First-principles data

We ran DFT-r2SCAN on CoPt (P-3m1, No. 164) and found that its volume is 13.4 Å³ per atom. When CoPt (P4/mmm) is measured, the volume is 13.34 Å³/atom (diffraction).